ZrVGe2 (P4/mmm)
functional: PW91
density of electronic states g(E) within roughly 0.2 eV on either side of the Fermi level: 0.814 states/eV per atom
avg. Fermi velocity v$_F$: 2.375 10⁵ m/s
spin polarization near the Fermi level: 43.95 %
maximum spin magnetic moment on a single atom: 0.693 μ_B

B2 PdCu (Pm$\bar{3}$m, no. 221), at 20 GPa
functional: DFT-PBEsol
remark: doubtful
density of electronic states g(E) within roughly 0.2 eV on either side of the Fermi level: 0.660 states/eV per atom

C1 N2 Ta2 W1 (P3m1)
functional: DFT-PBE
density of electronic states g(E) within roughly 0.2 eV on either side of the Fermi level: 0.107 states/eV per atom

SrIr2 (Fd-3m)
functional: DFT (LDA)
density of electronic states g(E) within roughly 0.2 eV on either side of the Fermi level: 1.049 states/eV per atom

Pt$_2$Al$_3$ (P$\bar{3}$m1, no. 164)
functional: vdW-DF-C09
density of electronic states g(E) within roughly 0.2 eV on either side of the Fermi level: 0.175 states/eV per atom

Ta3Ru2Ti (P4/mmm)
functional: DFT-PBEsol
density of electronic states g(E) within roughly 0.2 eV on either side of the Fermi level: 0.698 states/eV per atom
G$_{VRH}$: 64.53 GPa
VRH Young's modulus: 177.0 GPa
C11: 283.5 GPa
C12: 238.5 GPa
C13: 182.4 GPa

Ta (Im-3m), at 16 GPa
functional: DFT-PBEsol
density of electronic states g(E) within roughly 0.2 eV on either side of the Fermi level: 1.212 states/eV per atom
avg. Fermi velocity v$_F$: 6.645 10⁵ m/s

body-centered cubic sodium
functional: DFT-r2SCAN
density of electronic states g(E) within roughly 0.2 eV on either side of the Fermi level: 0.442 states/eV per atom
avg. Fermi velocity v$_F$: 11.21 10⁵ m/s
Drude ħω_p (rms average over x, y and z): 6.115 eV
orientationally averaged ρλ figure of merit: 14.30 10⁻¹⁶ Ω m²
lab value: plasma energy 5.7 eV (Drude fit to optical data)

B2 IrAl
functional: LAK
remark: doubtful
density of electronic states g(E) within roughly 0.2 eV on either side of the Fermi level: 0.240 states/eV per atom
avg. Fermi velocity v$_F$: 4.515 10⁵ m/s

Mo$_2$NP (P$\bar{6}$m2, no. 187)
functional: DFT-r2SCAN
density of electronic states g(E) within roughly 0.2 eV on either side of the Fermi level: 0.566 states/eV per atom
avg. Fermi velocity v$_F$: 4.158 10⁵ m/s
Drude ħω_p (rms average over x, y and z): 4.994 eV
Drude ħω_p (ab-plane component): 4.306 eV
Drude ħω_p (c-axis component): 6.143 eV
orientationally averaged ρλ figure of merit: 9.650 10⁻¹⁶ Ω m²

Ti$_2$CGa MAX phase (P6$_3$/mmc, no. 194)
functional: DFT-PBEsol
density of electronic states g(E) within roughly 0.2 eV on either side of the Fermi level: 0.337 states/eV per atom

silicon-II
functional: SCC-DFTB (tight binding)
density of electronic states g(E) within roughly 0.2 eV on either side of the Fermi level: 0.405 states/eV per atom
avg. Fermi velocity v$_F$: 10.81 10⁵ m/s
energy relative to the diamond cubic phase: 410.9 meV atom⁻¹

Li$_3$Cu (Pm$\bar{3}$m, no. 221)
functional: DFT-PBEsol
density of electronic states g(E) within roughly 0.2 eV on either side of the Fermi level: 0.367 states/eV per atom
G$_{VRH}$: 12.49 GPa
VRH Young's modulus: 32.61 GPa
C11: 35.51 GPa
C12: 24.10 GPa
C44: 20.96 GPa

Nb2C (P-3m1), at 6 GPa
functional: WC
density of electronic states g(E) within roughly 0.2 eV on either side of the Fermi level: 0.482 states/eV per atom
avg. Fermi velocity v$_F$: 3.132 10⁵ m/s

AgCuSn$_2$ (P3m1, no. 156)
functional: revPBE+D3(BJ)
density of electronic states g(E) within roughly 0.2 eV on either side of the Fermi level: 0.449 states/eV per atom

Ta$_3$VC$_2$ (P3m1, no. 156)
functional: DFT (LDA)
density of electronic states g(E) within roughly 0.2 eV on either side of the Fermi level: 0.342 states/eV per atom